| crystal | symmetry | method | remark | result | experimental value |
|---|---|---|---|---|---|
| Cd31FeO16Te16 | C2 | DFT-r2SCAN | the magnetic order is undecided | largest atomic moment 3.18 μB; magnetisation 0.03 T; lead of parallel spins over the best other order 0.0 meV per magnetic atom | - |
| Bi7WSi8O28 | P1 | DFT-r2SCAN | the magnetic order is undecided | largest atomic moment 1.37 μB; magnetisation 0.06 T; lead of parallel spins over the best other order 0.0 meV per magnetic atom | - |
| Cu3Nb2O8 | P-1 | DFT-PBEsol | - | largest atomic moment 0.53 μB; magnetisation 0.00 T; lead of parallel spins over the best other order -26 meV per magnetic atom | ordered moment 0.69 μB (triclinic, polar helicoidal magnetic phase, powder, for Cu, 1.6 K) |
| Ta3O8 | Pmma | DFT-r2SCAN | the magnetic order is undecided | largest atomic moment 0.22 μB; magnetisation 0.08 T; size of the spin polarisation at Fermi level 87 %; lead of parallel spins over the best other order 2 meV per magnetic atom | - |
| CaLaMnNbO6 | Pc | DFT-r2SCAN | - | largest atomic moment 4.11 μB; magnetisation 0.00 T; lead of parallel spins over the best other order -12 meV per magnetic atom | - |
| Cr2Ru | Fd-3m | DFT-r2SCAN | the magnetic order is undecided | largest atomic moment 0.20 μB; magnetisation 0.00 T; size of the spin polarisation at Fermi level 0.00 %; lead of parallel spins over the best other order 0.0 meV per magnetic atom | - |
| Hf12Sn3MoO32 | C2 | DFT-r2SCAN | the magnetic order is undecided | largest atomic moment 1.07 μB; magnetisation 0.04 T; lead of parallel spins over the best other order 0.0 meV per magnetic atom | - |
| Mn16TiSi15O48 | P1 | PBE0 | the magnetic order is undecided | largest atomic moment 4.25 μB; magnetisation 0.00 T; lead of parallel spins over the best other order -23 meV per magnetic atom | - |
| Co47Ga16Sn | Fmm2 | DFT-r2SCAN | - | largest atomic moment 2.18 μB; magnetisation 1.21 T; size of the spin polarisation at Fermi level 51 %; lead of parallel spins over the best other order 45 meV per magnetic atom | - |
| Fe5CoGa6 | Cmmm | DFT-r2SCAN | - | largest atomic moment 2.63 μB; magnetisation 0.09 T; size of the spin polarisation at Fermi level 26 %; lead of parallel spins over the best other order -125 meV per magnetic atom | - |
| Ca16ON8F7 | P-1 | DFT-HSE06 | the magnetic order is undecided | largest atomic moment 0.41 μB; magnetisation 0.02 T; lead of parallel spins over the best other order 0.0 meV per magnetic atom | - |
| LiSr3Zr4(AsO4)8 | P1 | r2SCANh | the magnetic order is undecided | largest atomic moment 0.43 μB; magnetisation 0.02 T | - |
| Ti2NiB2 | Cmmm | DFT-r2SCAN | the magnetic order is undecided | largest atomic moment 0.23 μB; magnetisation 0.00 T; size of the spin polarisation at Fermi level 0.00 %; lead of parallel spins over the best other order -3 meV per magnetic atom | - |
| OsRh36Sn23 | R3 | DFT-r2SCAN | the magnetic order is undecided | largest atomic moment 1.34 μB; magnetisation 0.03 T; size of the spin polarisation at Fermi level 0.00 %; lead of parallel spins over the best other order 3 meV per magnetic atom | - |
| LaCoSi | P4/nmm | r2SCAN+rVV10 | the magnetic order is undecided | largest atomic moment 0.83 μB; magnetisation 0.00 T; size of the spin polarisation at Fermi level 0.00 %; lead of parallel spins over the best other order -3 meV per magnetic atom | - |
| CaRhTeO6 | P312 | r2SCAN+rVV10 | the magnetic order is undecided | largest atomic moment 0.50 μB; magnetisation 0.10 T; lead of parallel spins over the best other order 0.0 meV per magnetic atom | - |
| La5CuBi3 | P63/mcm | DFT-r2SCAN | the magnetic order is undecided | largest atomic moment 0.35 μB; magnetisation 0.11 T; size of the spin polarisation at Fermi level 5 % | - |
| SrCO | I4mm | DFT-r2SCAN | - | largest atomic moment 0.30 μB; magnetisation 0.00 T; lead of parallel spins over the best other order -82.8 meV per magnetic atom | - |
| La2AlGe2 | Immm | DFT-r2SCAN | - | largest atomic moment 0.11 μB; magnetisation 0.06 T; size of the spin polarisation at Fermi level 13 %; lead of parallel spins over the best other order 10 meV per magnetic atom | - |
| Ca2RhIrO6 | P21/c | DFT-r2SCAN | - | largest atomic moment 0.67 μB; magnetisation 0.20 T; size of the spin polarisation at Fermi level 99 %; lead of parallel spins over the best other order 17 meV per magnetic atom | - |
| TiMnSi2 | Pbam | DFT-r2SCAN | - | largest atomic moment 1.83 μB; magnetisation 0.00 T; size of the spin polarisation at Fermi level 0.00 %; lead of parallel spins over the best other order -21 meV per magnetic atom | - |
| Mg2Sc3TiS8 | R-3m | DFT-r2SCAN | the magnetic order is undecided | largest atomic moment 0.78 μB; magnetisation 0.04 T; lead of parallel spins over the best other order 0.0 meV per magnetic atom | - |
| ScTaGe | P4/nmm | DFT-r2SCAN | - | largest atomic moment 0.25 μB; magnetisation 0.12 T; size of the spin polarisation at Fermi level 24 %; lead of parallel spins over the best other order 7 meV per magnetic atom | - |
| Hg2Ru2O7 | Fd-3m | DFT-r2SCAN | - | largest atomic moment 1.30 μB; magnetisation 0.00 T; lead of parallel spins over the best other order -119 meV per magnetic atom | - |
| Sm4CoAl | F-43m | DFT-r2SCAN | 4f moments left out; the magnetic order is undecided | largest atomic moment 0.40 μB; magnetisation 0.00 T; size of the spin polarisation at Fermi level 0.00 %; lead of parallel spins over the best other order -1 meV per magnetic atom | - |
| La2Fe2Si2C | C2/m | DFT-r2SCAN | - | largest atomic moment 1.68 μB; magnetisation 0.00 T; size of the spin polarisation at Fermi level 0.00 %; lead of parallel spins over the best other order -81 meV per magnetic atom | - |
| Hg3Cd8WSe12 | P1 | r2SCAN+rVV10 | - | largest atomic moment 1.80 μB; magnetisation 0.00 T; size of the spin polarisation at Fermi level 0.00 %; lead of parallel spins over the best other order -28 meV per magnetic atom | - |
| Cr8Hf7MoF48 | I4/mmm | PBE0 | the magnetic order is undecided | largest atomic moment 3.18 μB; magnetisation 0.15 T; lead of parallel spins over the best other order -7 meV per magnetic atom | - |
| Mn2CoAl | F-43m | DFT-r2SCAN | - | largest atomic moment 3.38 μB; magnetisation 0.46 T; size of the spin polarisation at Fermi level 70 %; lead of parallel spins over the best other order -111 meV per magnetic atom | saturation moment per atom 0.515 μB (polycrystal, 5 K, SQUID VSM magnetisation) |
| Zr3TiCu2 | Fd-3m | DFT-r2SCAN | - | largest atomic moment 0.26 μB; magnetisation 0.00 T; size of the spin polarisation at Fermi level 0.00 %; lead of parallel spins over the best other order -4 meV per magnetic atom | - |
| Ca3Fe3N5 | P1 | DFT-r2SCAN | - | largest atomic moment 2.98 μB; magnetisation 0.00 T | - |
| Fe8VO4(PO4)7 | P1 | r2SCAN+U | - | largest atomic moment 3.86 μB; magnetisation 0.00 T; lead of parallel spins over the best other order -17 meV per magnetic atom | - |